DFT results

Q: What does DFT-PBEsol give for Na2CdBr3Cl (space group Amm2)?
A: The average volume per atom is 28.1 Å³ per atom.

Task: estimate the r2SCAN+D3(BJ) result for OsHBr$_6$ (space group C2/m).
Answer: average volume per atom 27.2 Å³ per atom

Task: estimate the r2SCAN+D3(BJ) result for RhTeBr (space group P2$_1$/m).
Answer: average volume per atom 24.3 Å³ per atom

Task: estimate the DFT-HSE06 result for Na$_3$Ba$_3$AsSb$_2$ (space group P$\bar{6}$2m).
Answer: average volume per atom 33.9 Å³ per atom

Q: What does DFT-PBEsol give for ScBi$_2$Se$_4$Cl (space group C2/m)?
A: The average volume per atom is 24.9 Å³ per atom.

Q: What does r2SCAN+D4+SOC give for the Ag-Zn-Ga compound AgZn$_2$Ga (space group P4/mmm)?
A: The average volume per atom is 15.5 Å³ per atom.

Q: What does DFT-PBEsol give for Fe2PdMnCo5 (space group Cm) (remark: doubtful)?
A: The average volume per atom is 11.0 Å³ per atom.

Task: estimate the MS2 result for L12 Mg$_3$In (space group Pm$\bar{3}$m).
Answer: average volume per atom 22.1 Å³ per atom

Task: estimate the PET-OMAD-S (machine-learned potential) result for the Cd-La-Zn compound Cd$_4$LaZn (space group Pmma).
Answer: average volume per atom 22.4 Å³ per atom

Task: estimate the DFT-r2SCAN result for Sr4Mg2BiP3 (space group Cm).
Answer: average volume per atom 29.1 Å³ per atom

Task: estimate the PET-OMat-S (machine-learned potential) result for the Cu-Rh-Al compound Cu$_4$Rh$_2$Al$_9$ (space group R3).
Answer: average volume per atom 15.2 Å³ per atom

Task: estimate the DFT-r2SCAN result for Hg6S5Se (space group Cm).
Answer: average volume per atom 26.8 Å³ per atom

Task: estimate the PET-OMat-S (machine-learned potential) result for the Zr-Au-Al compound ZrAu$_2$Al$_2$ (space group P4/nmm).
Answer: average volume per atom 18.5 Å³ per atom

Task: estimate the DFT-PBEsol result for the Mn-Ru-Sn compound Mn$_2$RuSn (space group F$\bar{4}$3m) (remark: doubtful).
Answer: average volume per atom 14.0 Å³ per atom

Q: What does EAM (force field) give for AgPtCu10 (space group I4/mmm)?
A: The average volume per atom is 12.5 Å³ per atom.

Q: What does OFR2 give for Al$_2$In$_2$AsSb$_3$ (space group C2)?
A: The average volume per atom is 29.8 Å³ per atom.

Q: What does SCAN give for KMgSbCl$_6$ (space group P312)?
A: The average volume per atom is 29.1 Å³ per atom.

Measurements on Co (Fm-3m) find a volume of 11.17 Å³/atom (diffraction).
Task: estimate the PET-OMat-S (machine-learned potential) result for Co (space group Fm$\bar{3}$m).
Answer: average volume per atom 10.9 Å³ per atom

Q: What does DFT-r2SCAN give for FePd8Ni2 (space group C2/m)?
A: The average volume per atom is 14.1 Å³ per atom.

Q: What does PET-OMat-S (machine-learned potential) give for the Rh-Pt compound Rh$_5$Pt$_2$ (space group I4/mmm)?
A: The average volume per atom is 14.5 Å³ per atom.

Experiment gives Ba2CaReO6 (I4/m) a volume of 14.56 Å³/atom (diffraction).
Task: estimate the DFT-PBEsol result for Ba2CaReO6 (space group I4/m).
Answer: average volume per atom 14.4 Å³ per atom

Q: What does DFT-PBEsol give for lead tin sulfide (Pb$_4$SnS$_5$) (space group I4/m)?
A: The average volume per atom is 25.3 Å³ per atom.

Task: estimate the PET-OMat-S (machine-learned potential) result for gold tin antimonide (AuSnSb) (space group P2$_1$3).
Answer: average volume per atom 25.7 Å³ per atom

Q: What does DFT-PBEsol give for HfZr3Co4Zn4 (space group Cm)?
A: The average volume per atom is 14.8 Å³ per atom.

When NaRuO2 (R-3m) is measured, the volume is 10.84 Å³/atom (diffraction).
Q: What does DFT-r2SCAN give for sodium ruthenium oxide (NaRuO$_2$) (space group Pnnm)?
A: The average volume per atom is 9.9 Å³ per atom.

Task: estimate the DFT-HSE06 result for Cu$_2$HgSiSSe$_3$ (space group Cm).
Answer: average volume per atom 21.9 Å³ per atom

Task: estimate the DFT-PBEsol result for Y3Te2Se (space group I4/mmm).
Answer: average volume per atom 26.5 Å³ per atom

Q: What does DFT-r2SCAN give for the Mn-Ni-Pd-Cu compound Mn$_4$Ni$_5$PdCu$_2$ (space group I4mm)?
A: The average volume per atom is 12.3 Å³ per atom.

Task: estimate the DFT-PBEsol result for the Ti-Rh compound TiRh$_8$ (space group I4/mmm).
Answer: average volume per atom 13.6 Å³ per atom

Task: estimate the MACE-MPA-0 (machine-learned potential) result for the Ti-Ta-Co compound Ti$_4$TaCo$_3$ (space group P4/mmm).
Answer: average volume per atom 14.3 Å³ per atom

Q: What does PET-MAD-S 1.6 (machine-learned potential) give for Y4Au5In (space group P4/mmm)?
A: The average volume per atom is 22.8 Å³ per atom.

Task: estimate the HISS result for lanthanum yttrium bismuth telluride (LaY$_2$BiTe$_2$) (space group C2/m).
Answer: average volume per atom 31.4 Å³ per atom